{"formula": "ZnCu2SiTe2Se2", "sg": "C2, monoclinic", "xc": "HSE06", "calculated Eg [eV]": 1.36}
{"formula": "CaSbO3", "sg": "R3", "xc": "HSE06", "calculated Eg [eV]": 3.45}
{"formula": "barium gallium oxide (Ba3GaO5)", "sg": "I4/mcm, tetragonal", "xc": "r2SCAN", "calculated Eg [eV]": 0.00}
{"formula": "Zr8O2N", "sg": "P-3m1, trigonal", "xc": "r2SCAN+rVV10", "calculated Eg [eV]": 0.00}
{"formula": "Zn16Si16Sb31O", "sg": "C2", "xc": "HSEsol", "calculated Eg [eV]": 0.00}
{"formula": "palladium tin sulfide (PdSnS)", "sg": "P2_13, cubic", "xc": "HSE06", "calculated Eg [eV]": 0.34}
{"formula": "Ca2Cu intermetallic", "sg": "Pnma, orthorhombic", "xc": "rev-vdW-DF2", "calculated Eg [eV]": 0.00}
{"formula": "Cd4B6O13", "sg": "I-43m, cubic", "xc": "HSE06", "calculated Eg [eV]": 4.20}
{"formula": "Cs4Sc4SbP7S28", "sg": "P1", "xc": "HSEsol", "calculated Eg [eV]": 2.93}
{"formula": "indium tin oxide (In2SnO5)", "sg": "Pnma, orthorhombic", "xc": "HSE06", "calculated Eg [eV]": 2.56}
{"formula": "Ga4GeSb2Te", "sg": "I-4, tetragonal", "xc": "G0W0 with spin-orbit coupling", "calculated Eg [eV]": 0.68}
{"formula": "barium cadmium tin oxide (Ba7CdSn12O32)", "sg": "Cm, monoclinic", "xc": "r2SCANh", "calculated Eg [eV]": 3.22}
{"formula": "magnesium mercury telluride (Mg2HgTe3)", "sg": "Cmc2_1, orthorhombic", "xc": "r2SCAN+rVV10", "calculated Eg [eV]": 1.85}
{"formula": "GeSi7", "sg": "P-43m, cubic", "xc": "DD-r2SCANH with spin-orbit coupling", "calculated Eg [eV]": 0.91}
{"formula": "magnesium zinc molybdenum oxide (Mg17Zn9MoO27)", "sg": "R3m, rhombohedral", "xc": "HSE06", "calculated Eg [eV]": 0.19}
{"formula": "emplectite CuBiS2", "xc": "HSE06", "calculated Eg [eV]": 1.29, "lab value": "band gap = 1.65 eV"}
{"formula": "strontium gallium oxide (Sr3Ga4O9)", "sg": "P-1, triclinic", "xc": "G0W0 with spin-orbit coupling", "calculated Eg [eV]": 5.53}
{"formula": "LuVO4", "sg": "C2/m", "xc": "HSE06", "calculated Eg [eV]": 4.82, "lab value": "LuVO4 (I41/amd): optical gap = 3.76 eV (at an unstated temperature, by optical absorption, on a single crystal)"}
{"formula": "Cu3PS4", "sg": "Pmn2_1, orthorhombic", "xc": "DD-r2SCANH with spin-orbit coupling", "calculated Eg [eV]": 2.17}
{"formula": "TiIrZn2 intermetallic", "sg": "Fm-3m, cubic", "xc": "r2SCAN", "calculated Eg [eV]": 0.00}
{"formula": "calcium ferrite-type CaAl2O4", "sg": "Pnma", "xc": "HSE06", "calculated Eg [eV]": 6.75}
{"formula": "yttrium nickel sulfide (Y5NiS4)", "sg": "C2/m, monoclinic", "xc": "r2SCAN", "calculated Eg [eV]": 0.00}
{"formula": "UPb2TeO8", "sg": "P2_1/c, monoclinic", "xc": "r2SCAN+rVV10", "calculated Eg [eV]": 1.98}
{"formula": "ZnCuAgGeTe4", "sg": "I-4, tetragonal", "xc": "HSE06+D3", "calculated Eg [eV]": 0.49}
{"formula": "silver mercury iodide (Ag2HgI2)", "sg": "R-3m, rhombohedral", "xc": "HSE06", "calculated Eg [eV]": 1.82}
{"formula": "Hg2O4N", "sg": "P2_1/c, monoclinic", "xc": "DD-r2SCANH with spin-orbit coupling", "calculated Eg [eV]": 3.43}
{"formula": "strontium chromium oxide (Sr2CrO5)", "sg": "C2/m, monoclinic", "xc": "r2SCAN+U", "calculated Eg [eV]": 1.10}
{"formula": "barium tin nitride (Ba3SnN)", "sg": "Imma, orthorhombic", "xc": "HSE06", "calculated Eg [eV]": 0.00}
{"formula": "CdZnSe2", "sg": "P-4m2", "xc": "r2SCAN", "calculated Eg [eV]": 1.30, "lab value": "CdZnSe2 (alloy, F-43m): band gap = 2.1 eV (experimental value quoted from Adachi's 2009 compilation)"}
{"formula": "cesium lithium titanium oxide (Cs2Li2TiO4)", "sg": "P-1, triclinic", "xc": "HSE06", "calculated Eg [eV]": 5.58}
{"formula": "Ca12Pd6ZnIn48 intermetallic", "sg": "Cmmm, orthorhombic", "case": "nonmagnetic calculation", "xc": "r2SCAN", "calculated Eg [eV]": 0.00}
{"formula": "Mo2O11P2", "sg": "Pnma, orthorhombic", "xc": "r2SCAN", "calculated Eg [eV]": 3.10}